r2SCAN run on Ba2Sr6RhPd (Fm-3m, cubic) finished: volume = 45.6 Å³ per atom
HSE06 run on CuIn4AlSe8 (P-42m) finished: calculated band gap = 1.31 eV
r2SCAN+rVV10 run on Ho2GeI2 (R-3m, rhombohedral) finished: hole mass (in the ab plane) = 0.58 m_e, hole mass (along c) = 8.4 m_e
r2SCAN run on La3MnGa3 (C2/m, monoclinic) finished: elastic constant (C46) = 0.5 GPa
r2SCAN run on CuAuGa2Se4 (I-42m) finished: mean Bader charge (Cu) = 0.43 e, mean Bader charge (Au) = 0.01 e, mean Bader charge (Ga) = 1.06 e, mean Bader charge (Se) = -0.64 e
HSE06 run on HgMnPoO6 (P312, trigonal) finished: calculated band gap = 1.40 eV
r2SCAN run on YSc2RhGa3Ge2 (Amm2) finished: interband ε2 (0.5 eV) = 26, interband ε2 (0.75 eV) = 9.5, interband ε2 (1 eV) = 13, interband ε2 (1.25 eV) = 19, interband ε2 (1.5 eV) = 21, interband ε2 (2 eV) = 21
r2SCAN+rVV10 run on U(C2O4)2·2H2O (C2/c, monoclinic) finished: electrons per atom (filled shells, U 6d) = 1.4, band centre from the valence band top (filled shells, U 6d) = -6.16 eV, electrons per atom (filled shells, U 5f) = 2.6, band centre from the valence band top (filled shells, U 5f) = -0.77 eV, electrons per atom (filled shells, H 1s) = 0.4, band centre from the valence band top (filled shells, H 1s) = -8.28 eV
r2SCAN run on SrMn4P2 (Cmmm) finished: volume = 17.3 Å³ per atom
r2SCAN run on La2ZnAl3 (P63/mmc, hexagonal) finished: unscreened plasma energy of free electrons = 3.49 eV, least unscreened plasma energy over polarisations = 3.02 eV, lowest plasmon = 12.76 eV, plasmonic quality −ε1/ε2 at 633 nm = 0.03, sunlight absorbed by an opaque piece = 36 %, daylight through a 10 nm film = 14 %
r2SCAN run on La8C3N (P63mc, hexagonal) finished: mean Bader charge (La) = 0.97 e, mean Bader charge (C) = -1.97 e, mean Bader charge (N) = -1.82 e
r2SCAN shifted to the HSE06 gap run on CsLi2BS3 (Pnma, orthorhombic) finished: refractive index at long wavelengths = 1.91, electronic permittivity = 3.64, refractive index at 589 nm = 1.96, birefringence at long wavelengths = 0.114, birefringence at 589 nm = 0.134, Abbe number = 22
r2SCAN run on Ca5Mg2In (Pbam) finished: quadrupole coupling size (In) = 127 MHz, highest NQR line (In) = 21.1 MHz
r2SCAN+rVV10 shifted to the HSE06 gap run on Mg2PoS (I-42d, tetragonal) finished: refractive index at long wavelengths = 2.31, electronic permittivity = 5.35, refractive index at 589 nm = 2.48, birefringence at long wavelengths = 0.000, birefringence at 589 nm = 0.029, onset of direct absorption at 1 per μm = 2.56 eV
r2SCAN run on Rh2AuSn4 (R-3m) finished: volume = 21.0 Å³ per atom
r2SCAN run on Sc4Rh (I4/m, tetragonal) finished: nearest neighbours (Sc–Rh) = 2.77 Å
r2SCAN+rVV10 run on antimony thiophosphate (SbPS4) (P-1, triclinic) finished: volume = 25.6 Å³ per atom [lab value: volume = 25.58 Å³/atom (293 K, diffraction)]
r2SCAN run on NbNi4In (Cmcm, orthorhombic) finished: permittivity at 633 nm (ε1) = 2.7, permittivity at 633 nm (ε2) = 34
r2SCAN run on Mn3Ni4Al (I4/mmm, tetragonal) finished: wavelength (dip in reflectance) = 420 nm, reflectance (dip in reflectance) = 39 %
r2SCAN run on La6RhIrIn2 (R-3, rhombohedral) finished: interband ε2 (0.5 eV) = 59, interband ε2 (0.75 eV) = 43, interband ε2 (1 eV) = 27, interband ε2 (1.25 eV) = 27, interband ε2 (1.5 eV) = 24, interband ε2 (2 eV) = 20
r2SCAN+rVV10 run on BaHgCdBr6 (P312) finished: distance to the next valence band = 0.00 eV
r2SCAN run on HfMoN (P4/nmm) finished: reflectance (450 nm) = 47 %, reflectance (550 nm) = 38 %, reflectance (633 nm) = 47 %, reflectance (650 nm) = 48 %
HSE06 run on Ba4Ir3O10 (Cmce, orthorhombic) finished: calculated least direct gap = 0.74 eV
r2SCAN run on Ti2Pt9Sb (P4/mmm, tetragonal) finished: density = 17.5 g/cm³